tetragonal BaO$_{2}$ (No. 139), +2% uniaxial strain along [100] | LDA (VWN) | calculated direct band gap 1.993 eV
VSeO$_{5}$ (No. 62), on the lattice of SnSeO5 | DFT (r2SCAN) (remark: doubtful) | density of electronic states g(E) within roughly 0.4 eV on either side of the Fermi level 0.193 states/eV per atom | near-E$_{F}$ spin polarization 99.99 %
LaH$_{2}$F (No. 191), -3% uniaxial strain along [11-20], other dimensions held | DFT (r2SCAN) | static ε$_{r}$ 14.3
GeSi$_{3}$C$_{6}$ (No. 8), +2% biaxial strain in the (001) plane | MACE-MPA-0 (machine-learned potential) (remark: doubtful: this method may have relaxed the cell to another structure than the given one) | cell volume per atom 10.5 Å³ per atom
intermetallic LiRuCd$_{2}$ (No. 225) | DFT (r2SCAN) (remark: doubtful: it includes the strain energy of another functional's geometry) | E$_{f}$ 0.08 eV/atom
monoclinic Nb6C5 (C2/m) | PET-OMAD-S (machine-learned potential) | cell volume per atom 12.0 Å³ per atom [experiment: volume = 12.00 Å³/atom (diffraction)]
FeSe, sheet, +1% biaxial strain in its plane | DFT (PBE) (remark: doubtful) | workfunction 4.39 eV
Ti$_{5}$CN$_{4}$ (No. 166), -2% biaxial strain in the (11-20) plane | PET-OMat-S (machine-learned potential) | total energy per atom referenced to zero strain 13.60 meV atom⁻¹ | mean in-plane stress (negative in compression) -11.53 GPa
lanthanum lutetium oxide LaLuO$_{3}$ (No. 156) | DFT (PBEsol) | calculated band gap E$_{g}$ 4.03 eV [experiment: LaLuO3 (perovskite, Pnma): optical gap = 5.6 eV]
Au$_{2}$Ga$_{2}$SSe$_{3}$ (No. 156) | PBEsol+D3(BJ) (remark: doubtful: it includes the strain energy of another functional's geometry) | E$_{f}$ -0.02 eV/atom
diamond-cubic Ge (Fd-3m) | rev-vdW-DF2 | compression modulus 60 GPa [experiment: bulk modulus = 76.8 GPa]
Sn2Pt3S2Se8 (P-3m1) | DFT (LDA) (remark: doubtful: it includes the strain energy of another functional's geometry) | E$_{f}$ -0.41 eV/atom
scandium yttrium nitride Sc$_{2}$YN$_{3}$ (No. 71) | DFT (LDA) (remark: without LO-TO splitting) | highest-frequency Γ mode without LO–TO splitting 560 1/cm
cadmium zinc telluride Cd$_{3}$ZnTe$_{4}$ (No. 8) | DFT (PBEsol) | cell volume per atom 32.6 Å³ per atom
wurtzite ZnTe (No. 186), -0.5% biaxial strain in the (0001) plane | DFT (PBE) (remark: doubtful) | mean clamped-ion dielectric constant 8.735 [experiment: unstrained ZnTe (F-43m): electronic permittivity = 7.28]
Cu2InN (Cmcm) | DFT (PBE) | E$_{f}$ 0.40 eV/atom
rutile SnO$_{2}$ (No. 136) | DFT (PBE) (remark: doubtful: the gap is so narrow that the bands may be crossed or inverted) | calculated direct band gap 0.051 eV [experiment: band gap = 3.5 eV (approximate)]
WSbO5 (Pnma) | DFT (PBE) (remark: doubtful: it includes the strain energy of another functional's geometry) | E$_{f}$ -1.53 eV/atom
SnGeO$_{4}$ (No. 13), +1% biaxial strain in the (001) plane | rigid-ion Morse (force field) | cell volume per atom 10.7 Å³ per atom
Mo (Im-3m) | spline MEAM (force field) | ΔE vs. FCC -391.5 meV atom⁻¹
mercury ruthenium phosphide HgRuP$_{2}$ (No. 160), at 3 GPa | SevenNet-l3i5 (machine-learned potential) | cell volume per atom 20.0 Å³ per atom
Al$_{2}$SeS, freestanding sheet | DFT (PBEsol) (remark: doubtful) | ionization potential 6.09 eV
Ga$_{5}$SbP$_{4}$As$_{2}$ (No. 8), on the lattice of Ga5AlP4As2 | DFT (PBEsol) | density of electronic states g(E) within roughly 0.4 eV on either side of the Fermi level 0.200 states/eV per atom
sodium antimonide Na$_{3}$Sb (No. 25), at 1 GPa | DFT (LDA) | cell volume per atom 25.6 Å³ per atom [experiment: Na3Sb (P63/mmc) at ambient pressure: volume = 29.48 Å³/atom (diffraction)]
AlB$_{3}$N$_{3}$P (No. 25), at 1.5 GPa | PBE+D3(BJ) | longest N–X distance (X = first-shell neighbor) 1.563 Å | volume change -4.152 %
Cd5S3Se2 (R3m), -1.5% biaxial strain in the (11-20) plane | Stillinger-Weber (force field) | cell volume per atom 25.4 Å³ per atom
Co$_{2}$SiO$_{4}$ (No. 227), +2.4% biaxial strain in the (110) plane | DFT (PBEsol) | net magnetic moment μ 0.86 μB/atom
gallium aluminum nitride Ga$_{5}$AlN$_{6}$ (No. 8), +0.8% biaxial strain in the (010) plane | HSE06@PBE | calculated band gap E$_{g}$ 3.23 eV
RbYV2O6 (P4/mmm) | DFT (PBEsol) | net magnetic moment μ 0.18 μB/atom
niobium phosphide Nb$_{3}$P (No. 121) | PET-OMat-S (machine-learned potential) | cell volume per atom 16.7 Å³ per atom
tantalum tungsten carbide Ta$_{2}$WC$_{3}$ (No. 139) | DFT (PBE) | E$_{f}$ -0.36 eV/atom
CoPtGeSi (P21), +1.2% uniaxial strain along [100] | DFT (PBE) | cell volume per atom 13.9 Å³ per atom